Cs2Na3LiF6 [C2] | PBEsol | enthalpy of formation: -2.7 eV per atom
Co2Hf2MoTa [No. 42] | GAM | V/N: 16 Å³ per atom
CuNiP2Y [No. 119] | r2SCAN | density of states within about 0.2 eV of the Fermi energy: 0.465 states/eV per atom | direction-averaged Drude plasma frequency: 4.120 eV | ωp (basal plane): 3.536 eV | Drude plasma energy ħω_p along the c axis: 5.091 eV | mean ρ0 × λ over crystal directions: 12.67 10⁻¹⁶ Ω m² | in-plane ρ0 × λ (⊥ c): 19.85 10⁻¹⁶ Ω m²
ZnGeP2 [I-42d], on the lattice of ZnGeAs2 | r2SCAN (remark: without LO-TO splitting) | maximum zone-center phonon frequency (no LO-TO splitting): 332 cm-1 [experimental value: unstrained ZnGeP2 (I-42d): highest zone-centre phonon 399 cm⁻¹ (optical phonon spectroscopy)]
Ge4S4SeSn2Te [No. 8], -1.5% biaxial strain in the (001) plane | PBEsol | d_max from Ge to its first coordination shell: 2.927 Å | out-of-plane strain normal to (001): 0.578 %
Pt5SeZn [No. 123] | r2SCAN | density of states within about 0.2 eV of the Fermi energy: 0.362 states/eV per atom
HfFe5 [F-43m], +3.6% uniaxial strain along [110], other dimensions held | r2SCAN | lowest zone-centre optic mode frequency (negative when imaginary): 143.3 cm-1
CuAlSe2 [P42/m] | SOGGA | computed direct gap Eg,dir: 2.552 eV [experimental value: CuAlSe2 (chalcopyrite, I-42d): band gap 2.67 eV]